Calculated properties

PdNiGe in P4/nmm
functional: r²SCAN
V/N: 13.5 Å3/atom

PbZn5Te6 in P3m1
functional: PBEsol
V/N: 30.3 Å3/atom

monoclinic ScHfZr$_{2}$N$_{4}$ in P2/m
functional: HSE06
V/N: 11.6 Å3/atom

hexagonal Mo$_{4}$AlGeC$_{2}$ in P$\bar{6}$m2, (10$\bar{1}$0)-plane biaxial strain: +1.2%
functional: HSE06
V/N: 13.3 Å3/atom

tetragonal Ti$_{3}$Ir in P4/mmm
functional: r²SCAN+D3(BJ)-ATM
V/N: 15.3 Å3/atom
expt.: Ti3Ir (Pm-3n): volume 15.71 Å³/atom (diffraction)

trigonal ordered PtS$_{0.2}$Se$_{1.6}$Te$_{0.2}$ in P3m1, (0001)-plane biaxial strain: +0.75%
functional: r²SCAN+D3(BJ)
V/N: 21.0 Å3/atom

tetragonal YCu$_{2}$Si$_{2}$ in I4/mmm, under 16 GPa
functional: PBEsol
V/N: 13.8 Å3/atom

hexagonal SrAg$_{3}$Al$_{2}$ in P6/mmm
functional: MS-PBEl
V/N: 20.8 Å3/atom

hexagonal CaAuBi in P6$_{3}$/mmc, under 2 GPa
functional: PBEsol
V/N: 25.3 Å3/atom
expt.: CaAuBi (F-43m) at ambient pressure: volume 26.80 Å³/atom (diffraction)

orthorhombic Ni$_{2}$CuIn$_{5}$ in Imm2, under 16 GPa
functional: r²SCAN+rVV10
V/N: 16.5 Å3/atom

MnFe3PtPd in Pmm2
functional: LDA
remark: doubtful
V/N: 11.9 Å3/atom

InGaAl5P7 in R3m, No. 160, -1% biaxial strain in the (0001) plane
functional: HSE06
V/N: 20.9 Å3/atom

Sr2ZrO2S2 in I4/mmm
functional: HSE06
V/N: 19.3 Å3/atom

tetragonal MgPb$_{4}$SSe$_{4}$ in I4/m
functional: r²SCAN
V/N: 27.3 Å3/atom

monoclinic Ta$_{3}$NiO$_{8}$ in Cm
functional: r²SCAN+rVV10
V/N: 12.9 Å3/atom

2H-MoSSe
functional: SCAN+rVV10
V/N: 18.9 Å3/atom

trigonal Ga$_{4}$NP$_{2}$As in P3m1
functional: PET-MAD-S 1.6 (machine-learned potential)
V/N: 18.5 Å3/atom

orthorhombic Ir$_{2}$Pd$_{2}$CoNi$_{3}$Si$_{4}$ in Fmm2, ordered, space group Fmm2
functional: PBEsol
V/N: 12.2 Å3/atom

tetragonal SrAgAs in I4$_{1}$md
functional: PBEsol
V/N: 24.7 Å3/atom
expt.: SrAgAs (P63/mmc): volume 24.55 Å³/atom (diffraction)

tetragonal TiMo$_{5}$Al$_{2}$ in P$\bar{4}$m2
functional: SevenNet-l3i5 (machine-learned potential)
V/N: 15.4 Å3/atom

monoclinic ScTaFeGe$_{2}$ in C2/m
functional: PBEsol
V/N: 15.4 Å3/atom

hexagonal molybdenum disulfide in P$\bar{6}$m2, (0001)-plane biaxial strain: -1.5%
functional: HSE06+D3
V/N: 17.7 Å3/atom
expt.: unstrained MoS2 (R3m): volume 17.68 Å³/atom (diffraction)

rhombohedral Y$_{4}$Zn$_{3}$Ga in R$\bar{3}$m, under 1 GPa
functional: PBEsol
V/N: 21.6 Å3/atom

cubic CrRu$_{3}$ in Pm$\bar{3}$m, uniaxial strain ε = +0.8% along [001]
functional: vdW-DF-cx
V/N: 13.1 Å3/atom